1. LaNbSe4 [P-4m2], at p = 3 GPa: DFT (PBEsol) cell parameter a 4.546 Å, unit-cell edge length c 6.977 Å, mass density 6.307 g/cm3, average nearest-neighbor distance 2.727 Å, d_min(Se–first shell) 2.592 Å, d_max from Se to its first coordination shell 3.254 Å
2. Ta2Nb2VMoN6 [P-6], [0001] axis strained by +3%, remaining dimensions unchanged: DFT (r2SCAN) average nearest-neighbor distance 2.067 Å, d_min(Nb–first shell) 2.175 Å, d_max from Nb to its first coordination shell 2.192 Å
3. SnV4O12 [C2]: PBE+U cell parameter a 10.41 Å, unit-cell edge length b 9.151 Å, unit-cell edge length c 6.006 Å, conventional-cell β 110.0 deg
4. MgSnN2 [P3m1]: PET-OMat-S (machine-learned potential) lowest zone-center optical phonon frequency (negative if imaginary) 128.7 1/cm
5. LiFeN [P63mc]: GW (G0W0 from PBE) calculated minimum vertical band gap 0.719 eV
6. WS2 [P6_3/mmc], under uniaxial strain of -1.5% in the [1-100] direction: DFT (PBE) (remark: doubtful) effective mass of electrons 0.49 m_0
7. Bi2WO6 [Cmce]: DFT (r2SCAN) (remark: doubtful) effective mass of electrons 0.35 m_0
8. LiMgCl2 [P4/mmm], at p = 10 GPa: r2SCAN+D3(BJ) average volume per atom 17.3 Å3/atom
9. K5NaSe3 [P-62m]: DFT (PBEsol) calculated VBM–CBM gap 1.17 eV
10. CdSnAs2 [P-4m2]: r2SCAN+D3(BJ) isotropic shear modulus μ (Hill approximation) 24.91 GPa, isotropic Young's modulus in the Voigt–Reuss–Hill (VRH) scheme 65.47 GPa, ΔE relative to I-42d 25.57 meV/atom, VRH Poisson's ratio 0.314, longitudinal acoustic velocity (polycrystalline average) 4.027 km/s, polycrystalline shear wave velocity 2.096 km/s [experiment: CdSnAs2 (I-42d): Young's modulus = 75.3 GPa, transverse speed of sound = 2.06 km/s]
11. LaKO2 [P6_3/mmc], at p = 1.5 GPa: HSE06@PBE calculated VBM–CBM gap 2.60 eV
12. ordered GaP0.25As0.75 [Amm2], under biaxial strain of -3% in the (001) plane: DFT (PBEsol) effective mass of electrons 0.07 m_0 [experiment: GaP0.25As0.75 (alloy, F-43m): electron mass = 0.15 m_e (5.7e+18 carriers per cm³, 300 K, n-type, reflectivity and Faraday rotation)]
13. Sn2AsBr [Amm2], at 1.5 GPa: r2SCAN+rVV10 average volume per atom 26.2 Å3/atom
14. LiBiBr4, 2D sheet, in-plane εxx = εyy = +1%: DFT (PBEsol) average nearest-neighbor distance 2.793 Å, thickness d from the bottommost to the topmost atom 3.325 Å, d_min(Bi–first shell) 2.822 Å, d_max from Bi to its first coordination shell 2.891 Å
15. MnCoGe [P63/mmc], +2% biaxial strain in the (0001) plane: DFT (PBEsol) calculated VBM–CBM gap 0.00 eV
16. AuFe [R-3m], on the lattice of NiFe: SCAN net spin moment 1.35 Bohr magnetons per atom
17. Ba3GeSe4 [Pm-3m], lattice parameters set to Ba3GeS4 values: DFT (PBEsol) (remark: doubtful) calculated VBM–CBM gap 0.86 eV
18. rock-salt CsCl [Fm-3m], at 3 GPa: DFT (PBE) (remark: without LO-TO splitting) highest optical phonon frequency at Γ 130 1/cm [experiment: CsCl (Pm-3m): highest zone-centre phonon = 101 cm⁻¹ (film, far-infrared transmission)]
19. In5AlN6 [R3]: DFT (LDA) (remark: doubtful: it includes the strain energy of another functional's geometry) formation enthalpy -0.44 eV/atom
20. ordered CsTlI1.5Cl1.5 [R3m], under biaxial strain of -1% in the (0001) plane: DFT (PBEsol) cell parameter a 8.213 Å, unit-cell edge length c 20.34 Å, mass density 4.870 g/cm3, average nearest-neighbor distance 2.986 Å, d_min(I–first shell) 2.922 Å, d_max from I to its first coordination shell 3.298 Å
21. FePtNi [P3m1], +3% biaxial strain in the (0001) plane, other dimensions held: EAM (force field) strain-induced change in total energy 26.07 meV/atom, mean in-plane stress σ∥ (positive = tensile) 10.71 GPa
22. B2 TiRu, at p = 3 GPa: DFT (PBE) average volume per atom 14.4 Å3/atom [experiment: TiRu (Pm-3m) at ambient pressure: volume = 14.47 Å³/atom (diffraction)]
23. PtPdTe4 [P2/m], under biaxial strain of -1% in the (001) plane: DFT (PBEsol) average volume per atom 23.8 Å3/atom
24. Cs2SiF6 [Fm-3m], at 5 GPa: DFT (r2SCAN) calculated minimum vertical band gap 8.995 eV